Simulation summary

strontium lead vanadium oxide (SrPb<sub>2</sub>V<sub>2</sub>O<sub>8</sub>) (R-3m)
functional: DD-r2SCANH
calculated band gap: 5.01 eV

VFe4AlSi2 (R-3m)
functional: DFT (r2SCAN)
calculated band gap: 0.66 eV

intermetallic AuAg<sub>2</sub>Sn(100) surface (I-4m2), 8.6-Å-thick slab
functional: hybrid DFT (HSE06)
calculated band gap: 0.00 eV

pyrite-type GeN<sub>2</sub>
functional: DFT (PBEsol)
calculated band gap: 2.36 eV

MgAg2SiTe4 (I-42m), (100) surface, 15.7 Å film
functional: hybrid DFT (HSE06)
calculated band gap: 1.18 eV

ScHfTe4 (P2/m), sheet, 1 layer
functional: LDA (VWN)
calculated band gap: 0.00 eV

barium calcium lanthanum telluride (Ba<sub>2</sub>CaLaTe<sub>4</sub>) (P2/m)
functional: HSE12s
calculated band gap: 0.00 eV

Hf4CoAg (P4/mmm), (110) surface, 4.5 Å film
functional: hybrid DFT (HSE06)
calculated band gap: 0.00 eV

intermetallic Sc<sub>5</sub>FeZn<sub>4</sub> (P4/mmm)
functional: DFT (PBEsol)
calculated band gap: 0.00 eV

intermetallic RuNi<sub>2</sub>Cu(110) surface (P4/mmm), 7.3-Å-thick slab
functional: BEEF-vdW
calculated band gap: 0.00 eV

intermetallic FeRhNi<sub>2</sub>(100) surface (I4/mmm), 3.6-Å-thick slab
functional: PBEsol+DMFT
calculated band gap: 0.00 eV

AgAlSeS (I2<sub>1</sub>2<sub>1</sub>2<sub>1</sub>)
functional: hybrid DFT (HSE06)
calculated band gap: 2.72 eV

intermetallic TaNbCrRu, slab model of the (110) surface, t ≈ 11 Å, outermost Cr atoms replaced with Mn
functional: DFT (r2SCAN)
calculated band gap: 0.00 eV

intermetallic Sr<sub>2</sub>PdAuIn<sub>4</sub> (Amm2)
functional: hybrid DFT (HSE06)
calculated band gap: 0.00 eV

IrSnS4 (P2/m), sheet, 2 layers
functional: r2SCAN+rVV10
remark: doubtful: the cells may differ in a second way, such as a distortion that only some of them made, so their differences needn't come from the stated change
calculated band gap: 0.59 eV

cesium ytterbium chloride (Cs<sub>2</sub>YbCl<sub>4</sub>) (I4/mmm)
functional: DFT (r2SCAN)
remark: 4f levels left out
calculated band gap: 5.84 eV

ordered Cs<sub>0.25</sub>Rb<sub>0.75</sub>CO (Amm2)
functional: RS-DDH
calculated band gap: 4.78 eV

ordered Sn<sub>0.25</sub>Ge<sub>0.75</sub>S<sub>0.5</sub>Te<sub>0.5</sub> (Cm)
functional: DFT (PBEsol)
calculated band gap: 0.17 eV

β-LaYbS<sub>3</sub>
functional: HSEsol
remark: 4f levels left out
calculated band gap: 1.46 eV
experiment: LaYbS3 (Pnma): band gap = 1.6 eV (diffuse reflectance)

RbCl<sub>2</sub>F(010) surface (Cm), 4.6-Å-thick slab
functional: hybrid DFT (HSE06)
calculated band gap: 4.78 eV

VIr2Zn (P4/mmm), (110) surface, 7.9 Å film
functional: DFT (r2SCAN)
calculated band gap: 0.00 eV

ordered AlP<sub>0.4</sub>As<sub>0.2</sub>Sb<sub>0.4</sub>(11-20) surface (R3m), 8.2-Å-thick slab
functional: hybrid DFT (HSE06)
calculated band gap: 1.47 eV

silver copper gallium selenide (AgCuGa<sub>2</sub>Se<sub>4</sub>) (Amm2)
functional: optB88-vdW
calculated band gap: 0.00 eV

beryllium zinc telluride (BeZn<sub>2</sub>Te<sub>3</sub>), slab model of the (100) surface, roughly 8 Å in thickness, corresponding to a {110} face of the cubic parent
functional: HISS
calculated band gap: 3.01 eV